Simulation summary

At the DFT-PBEsol level, B19 PtV shows a near-Fermi-level density of states (DOS, window half-width ≈ 0.2 eV) of 0.945 states/eV per atom, an average Fermi velocity of 3.324 10⁵ m/s, a Drude plasma energy ħω_p averaged over directions of 5.143 eV and a ρ0λ averaged over transport directions of 7.755 10⁻¹⁶ Ω m².
According to DFT-HSE06, RbCsIBr [Imm2, no. 44] (remark: doubtful: it includes the strain energy of another functional's geometry) has a ΔE_mix vs. P-6m2 CsRbBr₂ and P-6m2 CsRbI₂ of 9.139 meV atom⁻¹.
According to DFT-PBEsol, MgGa2As2O7 [R32] has a K0 of 67 GPa.
According to DFT-PBEsol, Sc₃HfCu₂ intermetallic [P4/mmm, no. 123] has a V/N of 18.4 Å3/atom.
According to DFT-PBEsol, Al₄PAsSb₂ [R3m, no. 160] has a V/N of 25.2 Å3/atom.
At the DFT-PBEsol level, LiCdAs (lithium cadmium arsenide) [P6₃mc, no. 186] (remark: without LO-TO splitting) shows a top zone-centre optical mode of 272 cm-1.
According to TASK, Fe₂Pt₂Al intermetallic [C2/m, no. 12] has a near-Fermi-level density of states (DOS, window half-width ≈ 0.2 eV) of 0.498 states/eV per atom, a spin polarisation in the vicinity of the Fermi level of -41.28 % and a maximum local spin moment of 3.171 Bohr magnetons.
According to DFT-PBEsol, GaLuCO [R-3m, no. 166] has a formation energy from the elements of -1.40 eV per atom.
At the DFT-r2SCAN level, In₂AgAsS₂ [I-4m2, no. 119] shows a formation energy from the elements of -0.49 eV per atom.
At the GFN1-xTB (tight binding) level, B₄P₃Sb [Amm2, no. 38] (-0.75% uniaxial strain parallel to [001]) shows a calculated energy gap of 1.08 eV.
According to DFT-HSE06, Al₂PAsO₈ [Cmmm, no. 65] (under +1.2% shear between [001] and [100]) has a frequency of the lowest Γ-point optical mode (negative values denote imaginary frequencies) of 194.2 cm-1.
At the r²SCANh level, Cu₂SiS₂Te [Imm2, no. 44] (at 12 GPa) shows a calculated min. direct gap of 1.808 eV.
According to PET-OMat-S (machine-learned potential), Ba₃SrPb₂S₈ (barium strontium lead sulfide) [C2, no. 5] (remark: without LO-TO splitting) has a top zone-centre optical mode of 292 cm-1.
According to MN15, MnC₂N₂S₂ [P-1, no. 2] has a maximum local spin moment of 4.495 Bohr magnetons. Experimentally, MnC2N2S2 (C2/m) has an ordered moment of 4.02 μB (for Mn, at 1.5 K, by neutron diffraction, on a powder).
At the DFT-HSE06 level, Ra₂Ba₄As₃I₃ [P-1, no. 2] shows a calculated energy gap of 1.90 eV.
According to MACE-MPA-0 (machine-learned potential), SrCuGa intermetallic [P4/nmm, no. 129] (remark: without LO-TO splitting) has a top zone-centre optical mode of 166 cm-1.
According to DFT-HSE06, Co3Al [Fm-3m] (remark: without LO-TO splitting) has a top zone-centre optical mode of 349 cm-1.
According to DFT-PBEsol, Pt₅IrSi₃ (platinum iridium silicide) [Amm2, no. 38] has a formation energy from the elements of -0.62 eV per atom.
According to DFT (LDA), BiInS₃ (bismuth indium sulfide) [P2₁/m, no. 11] has a calculated min. direct gap of 1.466 eV. Experimentally, BiInS3 (Pnma) has a band gap of 1.3 eV (film, 500 nm, optical absorption).
At the DD-PBE0 level, Cs₂SrCdCl₆ (cesium strontium cadmium chloride) [Fm-3m, no. 225] ((110) in-plane biaxial strain of +1.6%, no out-of-plane cell relaxation) shows a calculated energy gap of 7.29 eV.
At the DFT-r2SCAN level, GaAlZn₃CdNa₂Se₈ [P1, no. 1] shows an average electron effective mass of 0.17 mₑ.
According to DFT-r2SCAN, Hg₃MgSe₃Te [Pmm2, no. 25] has a formation energy from the elements of -0.52 eV per atom.
According to rev-vdW-DF2, CoV₂S₆ (cobalt vanadium sulfide) [C2/m, no. 12] (lattice fixed to that of MnV₂S₆) has a near-Fermi-level density of states (DOS, window half-width ≈ 0.2 eV) of 0.578 states/eV per atom, a spin polarisation in the vicinity of the Fermi level of 28.12 % and a maximum local spin moment of 0.248 Bohr magnetons.
According to DFT-r2SCAN, Ti₃Mg₂ intermetallic [R-3m, no. 166] has a frequency of the lowest Γ-point optical mode (negative values denote imaginary frequencies) of 161.9 cm-1.
According to revTPSS, InGa₂Sb₃ (indium gallium antimonide) [I-4m2, no. 119] (at 3 GPa) has a V/N of 29.1 Å3/atom.
According to PET-OMat-S (machine-learned potential), ε1-Cu₃Ge has a V/N of 12.7 Å3/atom.
According to HISS, CsKSe [R-3m] has a calculated energy gap of 3.08 eV.
At the DFT-PBEsol level, GeSi₂C₃ [Cm, no. 8] ((001) biaxial strain, ε = +1%) shows a first-shell Si bond distance (max.) of 1.946 angstrom and a strain perpendicular to the (001) plane of -0.458 %.
At the DFT-PBEsol level, L12 Al₃Y shows a formation energy from the elements of -0.45 eV per atom. Experimentally, Al3Y (P63/mmc) has a formation enthalpy of -186 kJ/mol (give or take 0.019, at 298 K, by high-temperature Calvet calorimetry).
According to PET-OMat-S (machine-learned potential), Na2AgAuSe2 [P-6m2] (remark: without LO-TO splitting) has a top zone-centre optical mode of 162 cm-1.
At the r²SCAN+SOC level, ZrV₅Ga₂N₂ (zirconium vanadium gallium nitride) [Amm2, no. 38] shows a formation energy from the elements of -0.78 eV per atom.
According to DFT (LDA), Mg₂Ca₂AsSe₂Cl [Imm2, no. 44] has a calculated min. direct gap of 1.593 eV.